Calculations on face-centered cubic metallic lead with DFT-LDA yield a calculated band gap E_g of 0.0 eV. Experiment gives Pb (Fm-3m) a band gap of 0 eV (a metal, no gap). With HSE06 hybrid DFT, we obtain for MgCdIn4O8 (F-43m, cubic) a calculated band gap E_g of 3.0 eV.